compound & symmetry & case & theory & remark & result & measured \\
\hline
ordered NbReS₃.₅Te₀.₅ & #6 & under uniaxial strain of +1% in the [010] direction & HSE06+D3 & - & cell parameter a 5.515 Å; unit-cell parameter b 3.235 Å; c lattice constant 12.87 Å; crystallographic density D_x 6.582 g/cc; mean nearest-neighbour distance 2.407 Å; shortest Re nearest-neighbour distance 2.370 Å & - \\
VRbBr₃ & #194 & under uniaxial strain of -1.5% in the [1-100] direction & DFT-r2SCAN & - & cell parameter a 7.380 Å; c lattice constant 6.462 Å; crystallographic density D_x 4.057 g/cc; mean nearest-neighbour distance 2.850 Å; shortest V nearest-neighbour distance 2.639 Å; d_max from V to its first coordination shell 2.644 Å & unstrained VRbBr3 (P63/mmc): a = 7.408, c = 6.28 Å (diffraction) \\
karrooite (magnesium dititanate) & - & +1.6% biaxial (010) strain at constant perpendicular cell length & DFT-HSE06 & - & theoretical band gap 4.35 eV & unstrained MgTi2O5 (pseudobrookite, Cmcm): band gap = 3.4 eV \\
Mg₂As₂O₇ (magnesium pyroarsenate) & #2 & - & DFT-r2SCAN & - & cell parameter a 4.806 Å; unit-cell parameter b 5.408 Å; c lattice constant 10.68 Å; crystallographic density D_x 3.952 g/cc; mean nearest-neighbour distance 1.741 Å & Mg2As2O7 (thortveitite type, C2/m): density = 3.982 g/cm³ (directly measured density) \\
ordered Ag₂ZnSn₀.₅Si₀.₅O₄ & #1 & -2.4% biaxial (100) strain at constant perpendicular cell length & DFT-HSE06 & - & theoretical band gap 1.67 eV & - \\
AgPS₂ & #99 & - & HSEsol & - & volume per atom 17.9 Å^3/atom & - \\
ZnPb₂SeTe₂ & #139 & - & DFT-r2SCAN & - & formation enthalpy -0.40 eV atom⁻¹ & - \\
MgZnAsO₄F & #15 & - & DFT-PBEsol & - & theoretical minimum direct energy gap 2.797 eV & - \\
GaIn₅As₃Sb₃ & #25 & (100) in-plane biaxial strain of -0.75% & DFT-r2SCAN & - & d_max from As to its first coordination shell 2.670 Å; strain perpendicular to the (100) plane 0.567 % & - \\
hexagonal GST-147 & #164 & +6.75% shear, axes [11-20] and [1-100] & rev-vdW-DF2 & - & energy relative to the unstrained structure 14.06 meV/atom; shear stress component 2.085 GPa & - \\
L10 PtNi & - & (100) in-plane biaxial strain of +2.4% & PBEsol+DMFT & - & maximum PM-phase persistent d-shell moment 0.351 μ_B; maximum equal-time d-shell moment 1.068 μ_B; quasiparticle mass enhancement factor m*/m_b 1.681 & - \\
W2Mo4AlGa & P1 & - & SevenNet-0 (machine-learned potential) & - & bulk modulus 254 GPa & - \\
Sn2Si5C4Ge3 & R3m & at 1.5 GPa & rev-vdW-DF2 & - & DOS near E_F (about ±0.4 eV) 0.205 states/eV per atom & - \\
FeZnRbCsH₆ & #156 & - & N12-SX & - & conduction-band effective mass 1.04 mₑ & - \\
CAsF₅N₂OTe₂ & #14 & - & SevenNet-0+D3(BJ) (machine-learned potential) & doubtful: it relaxed to a cell whose proportions differ from the given one's by over 8% & formation enthalpy -0.98 eV atom⁻¹ & - \\
HfAu4 & I4/mmm & - & DFT-r2SCAN & - & DOS near E_F (about ±0.2 eV) 0.355 states/eV per atom & - \\
Ga₂GeTe₄ & #119 & - & DFT-r2SCAN & - & crystallographic density D_x 6.245 g/cc; mean nearest-neighbour distance 2.789 Å; cell parameter a 5.821 Å; c lattice constant 11.34 Å; average distance from the Ga site to its 6 nearest neighbors 2.866 Å & - \\
TiSb (titanium monoantimonide) & #198 & - & DFT-PBEsol & - & bulk modulus 116 GPa & - \\
CuAg₂PO₄ & #1 & - & LAK & - & conduction-band effective mass 0.86 mₑ & - \\
AlCuNi₂ & #123 & - & DFT-HSE06 & - & theoretical band gap 0.00 eV & - \\
U₄Te₃O₄ & #139 & under uniaxial strain of +4.5% in the [001] direction & optPBE-vdW & - & magnetization M 0.91 μB per atom & - \\
Ru₄CuAgPtNi & #25 & - & DFT (LDA) & - & DOS near E_F (about ±0.2 eV) 1.605 states/eV per atom & - \\
ilmenite-type zinc metasilicate & #148 & +2% biaxial (10-10) strain at constant perpendicular cell length & SG4 & - & conduction-band effective mass 0.33 mₑ & - \\
Ni₂PdB & #63 & (001) in-plane biaxial strain of +0.5% & DFT-PBEsol & - & DOS near E_F (about ±0.2 eV) 0.639 states/eV per atom; energy relative to the unstrained structure 0.373 meV/atom; average in-plane stress (tensile positive) 1.109 GPa & - \\